Relaxed structures from a DFT study of Cl on F's site in MgF2 (P42/mnm)

They can include metastable forms and reference structures, such as a clean host or a free molecule. Learned potentials proposed many of the starting structures, and made any amorphous part.

A periodic cell (ClF51Mg26, charge +2), relaxed in r2SCAN with forces of up to 0.17 eV/Å left:
78
Lattice="9.2388 0 -3.0447 0 4.6194 -9.1341 4.6194 9.2388 0" pbc="T T T"
F 8.104 5.346 -10.722
Mg 6.85 6.898 -10.661
F 10.193 12.881 -10.671
F 10.241 8.389 -10.575
Mg 11.456 11.374 -10.61
F 8.267 10.128 -10.545
Mg 9.206 4.704 -9.198
F 3.336 7.778 -9.155
F 7.858 7.786 -9.189
F 12.544 12.384 -9.217
Mg 4.704 4.578 -9.128
F 5.962 6.064 -9.128
F 10.669 6.096 -9.148
Mg 9.247 9.177 -9.063
Mg 4.66 9.28 -9.14
F 10.605 10.611 -9.05
F 5.954 10.768 -9.092
F 7.888 12.465 -9.148
Cl 1.148 6.033 -9.035
F 1.103 4.343 -8.023
F 8.25 5.55 -7.733
Mg 7.09 11.503 -7.66
F 5.594 3.73 -7.606
F 3.736 5.578 -7.623
Mg 6.908 6.977 -7.628
F 10.173 8.279 -7.564
F 5.573 8.397 -7.607
F 3.625 9.994 -7.594
F 8.314 10.05 -7.58
F 13.023 10.195 -7.6
Mg 11.593 11.544 -7.618
Mg 2.587 7.176 -7.414
Mg 9.084 4.694 -6.258
F 3.218 3.269 -6.162
F 5.979 10.797 -6.204
F 7.888 3.203 -6.079
Mg 4.647 4.649 -6.107
F 10.608 5.879 -6.101
F 6.053 6.038 -6.093
F 7.917 7.762 -6.088
Mg 9.276 9.211 -6.064
Mg 4.706 9.314 -6.067
F 10.605 10.665 -6.122
F 3.359 7.899 -5.877
F 12.811 10.12 -4.691
Mg 2.301 2.343 -4.646
Mg 6.857 2.328 -4.604
F 0.877 3.759 -4.638
F 5.563 3.762 -4.591
F 8.389 5.382 -4.562
F 3.737 5.558 -4.595
Mg 11.458 6.758 -4.593
Mg 6.972 6.918 -4.575
F 10.186 8.263 -4.566
F 5.658 8.414 -4.568
F 8.313 10.129 -4.574
Mg 2.328 6.907 -4.503
F 10.212 2.959 -3.95
F 3.267 3.313 -3.206
Mg 13.321 9.029 -3.238
F 5.986 1.373 -3.088
Mg 4.673 4.691 -3.092
F 10.557 5.851 -3.074
Mg 4.654 9.242 -3.09
Mg 9.273 9.154 -3.075
F 1.486 1.471 -3.018
F 7.809 3.157 -3.022
F 6.055 6.049 -3.041
F 12.367 7.501 -3.026
F 3.232 7.772 -2.969
F 7.885 7.78 -3.039
Mg 9.104 4.601 -2.894
Mg 2.738 2.342 -1.71
F 5.512 3.719 -1.553
F 3.796 0.819 -1.538
F 3.667 5.432 -1.546
Mg 6.913 6.977 -1.515
F 5.43 8.329 -1.514

A periodic cell (ClF51Mg26, charge +2), relaxed in r2SCAN with forces of up to 0.36 eV/Å left:
78
Lattice="9.2388 0 -3.0447 0 4.6194 -9.1341 4.6194 9.2388 0" pbc="T T T"
Mg 13.376 13.78 -11.99
F 10.192 12.898 -10.768
F 8.303 10.094 -10.665
Mg 6.885 6.991 -10.609
F 10.068 8.354 -10.634
Mg 11.489 11.43 -10.62
F 8.33 5.633 -10.532
Cl 1.908 5.073 -9.358
Mg 4.818 4.536 -9.261
F 10.701 6.082 -9.163
F 5.989 10.731 -9.157
Mg 9.236 4.647 -9.059
F 6.008 6.039 -9.071
F 3.124 7.893 -9.122
F 7.789 7.882 -9.093
Mg 4.623 9.293 -9.107
Mg 9.166 9.262 -9.087
F 10.574 10.648 -9.08
F 8.066 12.289 -9.132
F 12.355 12.515 -9.14
F 3.169 5.611 -8.116
F 5.481 3.82 -7.569
F 8.327 5.553 -7.569
Mg 6.939 6.958 -7.572
F 5.508 8.347 -7.609
F 10.173 8.335 -7.622
F 8.298 10.148 -7.564
F 12.948 10.219 -7.628
Mg 6.92 11.554 -7.605
Mg 11.523 11.588 -7.6
F 3.643 10.055 -7.55
F 5.336 12.852 -7.549
Mg 2.343 7.308 -7.426
F 3.197 3.339 -6.151
F 7.821 3.23 -6.073
Mg 9.217 4.61 -6.068
F 10.639 5.978 -6.096
F 5.947 6.074 -6.074
F 7.826 7.87 -6.06
Mg 9.251 9.245 -6.095
F 6.054 10.666 -6.086
F 10.65 10.662 -6.071
Mg 4.705 9.286 -6.044
Mg 4.716 4.56 -5.94
F 3.352 7.853 -5.944
Mg 2.327 2.347 -4.611
F 8.297 5.54 -4.557
F 3.752 5.567 -4.563
Mg 11.468 6.848 -4.568
F 10.143 8.3 -4.598
F 8.377 10.215 -4.583
F 8.373 0.928 -4.485
Mg 6.952 2.318 -4.547
F 0.894 3.708 -4.547
F 5.595 3.721 -4.465
F 10.147 3.652 -4.548
Mg 2.331 6.931 -4.492
Mg 6.932 6.99 -4.544
F 5.565 8.415 -4.491
F 3.273 3.338 -3.191
Mg 9.184 4.603 -3.061
Mg 9.291 9.26 -3.116
Mg 4.572 9.362 -3.074
F 6.173 1.312 -3.036
F 1.471 1.444 -3.01
F 7.833 3.208 -3.014
Mg 4.657 4.714 -3.02
F 10.592 5.935 -3.035
F 6.008 6.121 -2.999
F 12.365 7.657 -3.039
F 3.254 7.86 -2.96
F 7.83 7.916 -2.978
Mg 2.509 2.511 -1.689
F 3.993 1.103 -1.614
F 5.481 3.733 -1.499
F 3.675 5.504 -1.506
Mg 7.027 6.874 -1.516
F 5.541 8.523 -1.415
